Formula  Space group  Case  Method  Remark  Result  experiment
L1₁-ordered PtCu  -  uniaxial [0001] strain of +2%, laterally clamped  optB86b-vdW  -  density of states within about 0.2 eV of the Fermi level 0.430 states/eV per atom; mean Fermi velocity 7.458 10⁵ m/s  -
Sb2SeTe2  -  two-dimensional (2D) nanosheet, +0.5% equibiaxial in-plane strain  revPBE  doubtful  ionization potential 4.98 eV  -
CsNiGeO4  P6_3  -  PBE+U  -  magnetic moment 0.00 μB/atom  -
AgIn  P4/mmm  (100) biaxial strain, ε = +0.5%  PET-OMat-S (machine-learned potential)  -  volume 21.1 Å³/atom  -
cubic CoGe  -  -  PBEsol  -  bulk modulus 185 GPa  -
Al3Fe  Pm-3m  -  PBE  doubtful  lattice constant a 3.795 Å; density 4.155 g/cm³; mean distance to the nearest neighbour 2.684 Å; shortest distance from Fe to its first shell of neighbours 2.684 Å; longest distance from Fe to its first shell of neighbours 2.684 Å  Al3Fe (monoclinic, C2/m): density = 3.95 g/cm³
CoNiSn2  Pnnm  -  r2SCAN+rVV10  doubtful: it includes the strain energy of another functional's geometry  formation energy -0.09 eV/atom  -
BePdF6  R-3  -3.6% (0001) biaxial strain, out-of-plane dimension fixed  PBE  -  hole mass (harmonic mean over directions) 3.394 m_e; mean in-plane stress, positive in tension -5.061 GPa  -
wurtzite InSb  -  -  PBE  -  density 5.397 g/cm³; mean distance to the nearest neighbour 2.868 Å; lattice constant a 4.675 Å; lattice constant c 7.690 Å; mean distance from the In site to its 4 nearest neighbours 2.870 Å  InSb (P63mc): a = 4.571, c = 7.522 Å (nanostructure, X-ray diffraction); InSb (cubic -43m, F-43m): density = 5770 kg/m³
HoVC4  Pbam  -  PBE  -  volume 9.4 Å³/atom  -
ordered Zr0.5Ti0.5Si2  Amm2  under uniaxial strain of +0.5% in the [010] direction  PBE  -  volume 15.6 Å³/atom  -
ScVMo2  P2/m  -  optB88-vdW  -  density of states within about 0.2 eV of the Fermi level 1.019 states/eV per atom; mean Fermi velocity 3.796 10⁵ m/s  -
Ba2TiSnO6  Pmm2  -  PBE  -  formation energy -2.60 eV/atom  -
ZrSnS2Se2  -  sheet, -1% uniaxial strain along a shortest lattice vector  PBEsol  -  lattice constant a 3.639 Å; lattice constant b 6.542 Å; mean distance to the nearest neighbour 2.575 Å; height between the outermost atoms 3.206 Å; shortest distance from Se to its first shell of neighbours 2.672 Å; longest distance from Se to its first shell of neighbours 2.727 Å  -
In3GaPAs3  Pmm2  uniaxial [100] strain of +1.5%, laterally clamped  PBEsol  -  energy relative to the unstrained cell 1.678 meV/atom; uniaxial stress, positive in tension 1.459 GPa  -
In2Hf2O7  C2/m  cell parameters taken from In2Ge2O7  PBEsol  -  electron effective mass 0.42 m_e  -